rVV10 gives orthorhombic CuGeO3 (Pmma) (+0.5% biaxial strain in the (001) plane) (remark: not the ground state; without LO-TO splitting) a highest phonon wavenumber at q = 0 (without LO–TO splitting) of 783 cm-1. Experimentally, unstrained CuGeO3 (orthorhombic, Pmma) has a highest zone-centre phonon of 880 cm⁻¹ (powder, 300 K, FT-Raman spectroscopy).
PET-MAD-S 1.6 (machine-learned potential) gives Hg3Cd5S8 (#160) a ΔH_f of -0.6 eV/atom.
LDA predicts that Heusler MnCo2Ti (Fm-3m) has a volume per atom of 11 Å3/atom.
BEEF-vdW gives ScBrI2 (#12) a ΔH_f of -1.6 eV/atom.
PET-OMat-S (machine-learned potential) predicts that D022-Mn3Ga (#139) (+1% [001] uniaxial strain) has a lowest zone-centre optic mode frequency (negative when imaginary) of 188.2 cm-1.
GW (G₀W₀@r2SCAN) gives Pb6CdSe7 (I4/mmm) (-0.5% biaxial strain in the (110) plane) a computed direct band gap of 0.908 eV.
HSE06 predicts that Ca3PbS4 (#123) has a ΔH_f of -1.9 eV/atom.
LDA predicts that NaYSeTe (I212121) (+1.6% biaxial strain in the (001) plane, other dimensions held) has a computed direct band gap of 2.266 eV.
PBEsol gives MgZn2Hg3S5Se (#8) an average electron effective mass of 0.07 m_e.
SevenNet-0 (machine-learned potential) predicts that La2CN2O2 (#164) has a lowest zone-centre optic mode frequency (negative when imaginary) of 84.14 cm-1.
WC predicts that Sr2Pb (#225) has a computed band gap of 0.3 eV.
B3LYP gives ZnTlAlSe3Te (#1) ((001)-plane biaxial strain: -1%) a computed band gap of 1.6 eV.
HSE06 predicts that Zr6In2N (#225) (cell parameters taken from Ti6In2N) has a density of electronic states g(E) within roughly 0.2 eV on either side of the Fermi level of 0.810 states/eV per atom.
BEEF-vdW predicts that FeTaCSe2 (P3m1) has a density of electronic states g(E) within roughly 0.2 eV on either side of the Fermi level of 0.435 states/eV per atom, a Voigt–Reuss–Hill shear modulus of 23.60 GPa, a Young's modulus (Voigt–Reuss–Hill average) of 57.46 GPa, a c11 of 176.1 GPa, a c12 of 30.85 GPa and a c13 of 6.90 GPa.
SevenNet-l3i5 (machine-learned potential) gives IrO2 (P42/mnm) a ΔH_f of -0.8 eV/atom. Experiment gives it a formation enthalpy of -249.4 kJ/mol, or -0.8616 eV/atom (tetragonal, 298 K).
PBEsol predicts that In4GaP3As2 (R3m) has a lowest zone-centre optic mode frequency (negative when imaginary) of 33.24 cm-1.
PBEsol predicts that RbNaTl2Si2 (#99) has a volume per atom of 29 Å3/atom.
HSE06 predicts that WHfS2Se2 (#160) has a computed band gap of 0.0 eV.
r²SCAN gives RuNiP (P-62m) (remark: without LO-TO splitting) a highest phonon wavenumber at q = 0 (without LO–TO splitting) of 418 cm-1.
SevenNet-l3i5 (machine-learned potential) predicts that LaPdAs (#109) (remark: without LO-TO splitting) has a highest phonon wavenumber at q = 0 (without LO–TO splitting) of 176 cm-1.
HSE06+D3(BJ) predicts that Y2H2SeS3 (#6) (-1.5% [010] uniaxial strain) has a lowest zone-centre optic mode frequency (negative when imaginary) of 56.83 cm-1.
r²SCAN predicts that La3AgAl3Ge2 (#189) has a ΔH_f of -0.6 eV/atom.
HSE06 gives CuGaCl4 (I-4) (-2% biaxial strain in the (001) plane) a computed band gap of 3.9 eV.
MACE-MPA-0 (machine-learned potential) predicts that Ta2WMoC4 (#25) has a volume per atom of 11 Å3/atom.